DFT results

| Compound | Space group | Case | Functional | Average volume per atom [A^3/atom] | experiment |
|---|---|---|---|---|---|
| H$_{3}$BOF$_{4}$ | P$\bar{1}$ | under 4.5 GPa | rVV10 | 7.9 | H3BOF4 (P-1) at ambient pressure: volume 9.84 Å³/atom (diffraction) |
| InMg$_{3}$Ni$_{2}$Rh$_{2}$ | Fmmm | -3% equibiaxial strain in (100) | PBEsol | 14.2 | - |
| B$_{4}$AlSb$_{3}$As$_{2}$ | Imm2 | +2.25% [001] uniaxial strain | r²SCAN | 18.3 | - |
| SnHf$_{3}$O$_{8}$ | I$\bar{4}$2m | +2.4% equibiaxial strain in (001) | mBEEF | 11.5 | - |
| InBi$_{2}$SbSe$_{6}$ | Pm | - | CAM-B3LYP | 32.0 | - |
| InIr$_{2}$Y$_{2}$ | Immm | - | LDA | 20.5 | - |
| Zn$_{2}$Pb$_{2}$MgSe$_{5}$ | I$\bar{4}$m2 | - | LDA | 27.7 | - |
| SnHgCuAgSe$_{4}$ | I$\bar{4}$ | - | r²SCAN | 26.3 | - |
| Mo2Si | P-62m | - | r²SCAN | 14.5 | - |
| Al$_{5}$N$_{3}$P$_{2}$ | R3m | - | r²SCAN | 14.0 | - |
| Al$_{2}$Mg$_{2}$CaN$_{4}$ | Cm | - | r²SCAN | 12.0 | - |
| palladium selenite | P2$_{1}$/m | - | LDA | 14.1 | volume 15.14 Å³/atom (193 K, diffraction) |